Computed values

formula; space group; case; lab value; functional; result
SrAgAsS4; I-4, #82; constrained to the BaAgAsS4 lattice; -; r2SCANh; calculated minimum vertical band gap 2.918 eV
MgSn2ZnO4; Imm2, #44; -; -; rev-vdW-DF2; calculated minimum vertical band gap 1.869 eV
HfGeSi2O8; Pm, #6; -; -; LDA; calculated minimum vertical band gap 1.853 eV
Tl2Ti2O7; C2/m, #12; -; -; DD-r2SCANH; calculated minimum vertical band gap 3.786 eV
PbZn3SSe3; P3m1, #156; -; -; HSE06; "calculated minimum vertical band gap 2.198 eV; hole conductivity effective mass (directional harmonic mean) 0.491 m₀"
Cd7HgS6Se2; P3m1; -; -; WC; calculated minimum vertical band gap 0.146 eV
cubic hafnium dioxide; Fm-3m, #225; -; HfO2 (phase not stated): smallest direct gap 5.9 eV; PBEsol; calculated minimum vertical band gap 3.747 eV
CaYPTe; R3m; -; -; PBEsol; calculated minimum vertical band gap 1.314 eV
Tl2TeCl4Br2; I4/mmm, #139; constrained to the Cs2TeCl4Br2 lattice; -; HSE06; calculated minimum vertical band gap 3.366 eV
SrLaZnNbO6; P1, #1; constrained to the BaLaZnNbO6 lattice; -; GW (G₀W₀@r2SCAN); calculated minimum vertical band gap 5.383 eV
chalcopyrite silver aluminum diselenide; -; -1.6% uniaxial strain parallel to [110]; unstrained AgAlSe2 (I-42d): band gap 2.55 eV; MS2; calculated minimum vertical band gap 1.671 eV
YZrTaO6; P-31c, #163; -; -; HSE06; calculated minimum vertical band gap 5.687 eV
Ga4Al2PSb5; R3; -4.5% biaxial strain in the (10-10) plane, other dimensions held; -; r2SCANh; calculated minimum vertical band gap 0.788 eV
RbLi2BrCl2; Immm, #71; +1.6% uniaxial strain parallel to [010]; -; TASK; calculated minimum vertical band gap 8.173 eV
C4H9NO2Se; P-1, #2; under 1.5 GPa pressure; -; r2SCAN+D3(BJ); calculated minimum vertical band gap 4.337 eV
Lu2SeO5; Aem2, #39; constrained to the Bi2SeO5 lattice; -; DD-RSH-CAM; calculated minimum vertical band gap 7.226 eV
LiLuCl4; I4_1/a, #88; +2.4% biaxial strain parallel to (100); -; optB88-vdW; calculated minimum vertical band gap 4.534 eV
Ge4SnSTe4; R-3m, #166; -; -; HSE06; calculated minimum vertical band gap 0.220 eV
Li2GeSe3; Imm2; -; -; LDA; calculated minimum vertical band gap 0.580 eV
Sr5O4Se; C2/m, #12; -; -; HSE06; calculated minimum vertical band gap 2.952 eV
Cd4S2SeTe; P3m1, #156; -; -; HSE06+D3(BJ); calculated minimum vertical band gap 0.826 eV
SrCu2GeO4; P3_221, #154; -; -; MS0; calculated minimum vertical band gap 1.022 eV
Ga7P2As4Sb; R3m, #160; -; -; HSE06; "calculated minimum vertical band gap 0.546 eV; hole conductivity effective mass (directional harmonic mean) 0.194 m₀"
BaRuN3; C2/m, #12; -; -; HSE06; calculated minimum vertical band gap 0.709 eV